Calculated properties

Q: What does r2SCAN+D3(BJ) give for gamma-calcium orthosilicate?
A: The volume is 14 Å³/atom.
In the lab, Ca2SiO4 (Pnma) shows a volume of 13.72 Å³/atom (diffraction).

Task: estimate the GGA-PBEsol result for Ni6Ga4AlTl intermetallic (No. 139).
Answer: density of states within about 0.4 eV of the Fermi energy 0.438 states/eV per atom, G_Hill 47.13 GPa, isotropic Young's modulus in the Voigt–Reuss–Hill (VRH) scheme 128.9 GPa, stiffness matrix element C11 258.2 GPa, stiffness matrix element C12 94.53 GPa and stiffness matrix element C13 133.2 GPa

Task: estimate the MACE-MPA-0 (machine-learned potential) result for Sn6STe5 (No. 12).
Answer: volume 31 Å³/atom

Q: What does HISS give for MgSbSe2I (No. 12) (under uniaxial strain of +0.8% in the [100] direction)?
A: The computed E_gap is 2.2 eV.

Task: estimate the r2SCAN+D3(BJ) result for silver gold sulfide (AgAuS2) (No. 12) (under uniaxial strain of +1% in the [100] direction).
Answer: volume 20 Å³/atom

Q: What does r²SCAN give for C40 NbSi2 (P6422)?
A: The density is 5.667 g/cm^3, the mean nearest-neighbour distance is 2.576 Å, the lattice constant a is 4.796 Å, the unit-cell parameter c is 6.579 Å and the average distance from the Nb site to its 10 nearest neighbors is 2.707 Å.
Measurements on it find a density of 5.66 g/cm³ (C40) and a = 4.795 Å (hexagonal).

Q: What does GGA-PBEsol give for ScNbO4 (scandium orthoniobate) (No. 141) (remark: without LO-TO splitting)?
A: The highest Γ-point phonon frequency is 921 cm-1.

Task: estimate the AFQMC result for rock-salt lead monoselenide.
Answer: crystal binding energy relative to isolated atoms 3.533 eV/atom
As measured, it has a cohesive energy of 523 kJ/mol, or 2.71 eV per atom (heats of formation).

Q: What does GGA-PBEsol give for La2SnSe4 (C2/m) (on the lattice of Y2SnSe4)?
A: The lowest Γ-point phonon frequency excluding acoustic modes (imaginary reported as negative) is 52.64 cm-1.

Task: estimate the vdW-DF3-opt2 result for KIrTe2 (P63/mmc).
Answer: CBM effective mass 0.24 m_e

Task: estimate the rVV10 result for Y2H2Se3S (No. 6).
Answer: CBM effective mass 1.05 m_e

Q: What does r²SCAN give for TiAuAl intermetallic (No. 216) (remark: without LO-TO splitting)?
A: The highest Γ-point phonon frequency is 277 cm-1.

Task: estimate the PET-OMat-S (machine-learned potential) result for lithium magnesium mercury antimonide (LiMgHgSb) (No. 216).
Answer: volume 22 Å³/atom

Q: What does GGA-PBEsol give for Ta2NbRu6Pt3 intermetallic (No. 12) (under 2 GPa pressure) (remark: without LO-TO splitting)?
A: The highest Γ-point phonon frequency is 241 cm-1.

Q: What does GGA-PBEsol give for cesium cadmium sulfide (Cs2CdS2) (No. 72) ((010) in-plane biaxial strain of +0.8%)?
A: The volume is 34 Å³/atom.

Q: What does HSE give for NbSi5C6 (No. 156)?
A: The computed E_gap is 0.0 eV.